## Ba3In2O6 (I4/mmm), -1.5% uniaxial strain along [100]
DFT-r2SCAN results
V/N: 17.4 Å^3/atom
observed: unstrained Ba3In2O6 (I4/mmm): volume 17.33 Å³/atom (diffraction)

## F6 Sr1 Zr1 (R3̄)
GAM results
V/N: 22.2 Å^3/atom

## H2 N1 Tl1 (P2₁/m), +0.5% (001) biaxial strain
rev-vdW-DF2 results
V/N: 13.9 Å^3/atom

## Sr3ZnTaNbO9 (P3m1)
DFT-HSE06 results
V/N: 13.0 Å^3/atom